palmierite-type Ba3Nb2O8 in No. 166, 4.5 GPa by MS1 → mean atomic volume 16.6 Å^3/atom; vs lab value: Ba3Nb2O8 (R-3m) at ambient pressure: volume 17.29 Å³/atom (diffraction)
C4H5N2O3P in No. 14, 3 GPa by r2SCAN+D3(BJ) → mean atomic volume 8.8 Å^3/atom; vs lab value: C4H5N2O3P (P21/c) at ambient pressure: volume 10.90 Å³/atom (293 K, diffraction)
Mn2Ir4TlAl in P4/mmm by GGA-PBEsol (remark: not the ground state) → mean atomic volume 14.4 Å^3/atom
KCdFBrCl in No. 8 by r²SCAN → mean atomic volume 26.1 Å^3/atom
Ag2InGaSe4 in P-3m1 by LDA → mean atomic volume 25.1 Å^3/atom
La3Y3PSb5 in No. 1 by GGA-PBEsol → mean atomic volume 29.8 Å^3/atom
Mg4SSe2Te in No. 21, ordered, space group C222 by GGA-PBEsol → mean atomic volume 26.8 Å^3/atom
TiMo3W2PtIr in Pm by HSE06 → mean atomic volume 15.3 Å^3/atom
CdSiCl6 in R-3 by PET-MAD-S 1.6 (machine-learned potential) → mean atomic volume 22.1 Å^3/atom
SnS3 in No. 129 by GGA-PBEsol → mean atomic volume 20.4 Å^3/atom
CoSbTe in No. 31 by GGA-PBEsol → mean atomic volume 20.3 Å^3/atom
CaLu2O4 in Fd-3m by LDA → mean atomic volume 14.4 Å^3/atom; vs lab value: CaLu2O4 (Pnma): volume 13.29 Å³/atom (diffraction)